Computed values

compound & symmetry & system & functional & calculated bandgap [eV] & experiment \\
\hline
Ba₂IrO₄(100) & I4/mmm & 10.0-Å-thick slab & r2SCAN & 0.00 & Ba2IrO4 (I4/mmm): band gap 0.11 eV (film, 295 K, optical absorption edge) \\
Sc3SiSe & P21/m & - & optB86b-vdW & 0.00 & - \\
LaNiCuSi2 & I-4m2 & - & HISS & 0.00 & - \\
Ti₂Pd & - & (101) film, thickness ≈ 12 Å, Bi substituted for the outermost Ti & PBEsol & 0.00 & - \\